At the HSE06 level, ZrIBr (P-6m2) shows a computed E_gap of 0.81 eV.
At the r²SCAN level, La2NiGeP (P63/mmc) shows a computed E_gap of 0.00 eV.
According to HSE06+D3, Bi2GeTe4 (R-3m) has a computed E_gap of 0.69 eV. When it is measured, the band gap is 0.2 eV.
According to GW (G₀W₀@r2SCAN), RhAsS (P213) has a computed E_gap of 1.87 eV. Experimentally, RhAsS (phase not stated) has a band gap of 1.2 eV.